We ran hybrid DFT (HSE06) on MnPd4 (001) in I4/m (5.9 Å film) (remark: not the ground state; doubtful) and found that its work function is 4.70 eV.
When the (100) surface of La3Cu2Zn7 in C2/m (8.8 Å film) is calculated with r2SCAN+SOC, the work function is 3.11 eV.
When the (010) surface of TiV4Cr in C2/m (6.2 Å film) is calculated with DFT (PBEsol), the work function is 4.78 eV.
When Ti3MoRh2 (110) in P4/mmm (4.4 Å film) is calculated with vdW-DF3-opt1, the work function is 4.53 eV.
We ran DFT (PBEsol) on Fe2Ni (001) in Pnma (11.3 Å film) and found that its work function is 4.40 eV.
When Ti4Mo3 (100) in C2/m (9.5 Å film) is calculated with DFT (PBEsol), the work function is 3.69 eV.
When the (001) surface of FeAl5 in Pmma (6.9 Å film) is calculated with r2SCAN+rVV10, the work function is 4.35 eV.
We ran optB88-vdW on ScAuAg (100) in P4/nmm (5.3 Å film) and found that its work function is 4.09 eV.
When anti-CdCl2-type Y2C (10-11) (12.2 Å film) is calculated with WC, the work function is 1.73 eV. When Y2C (R-3m) is measured, the work function is 2.9 eV (polycrystal, photoelectron spectroscopy).
We ran DFT (PBEsol) on a slab model of the (001) surface of La3Ni3Ge2 (about 8 Å thick (on the ordered crystal's own axes), with Sc for the outermost La) and found that its work function is 4.28 eV.
We ran optB86b-vdW on a freestanding sheet of FeCuO in P4/nmm (1 layer) (remark: not the ground state) and found that its work function is 4.91 eV.
We ran BLYP on SrIr2Si2 (100) in P4/nmm (4.1 Å film) and found that its work function is 2.77 eV.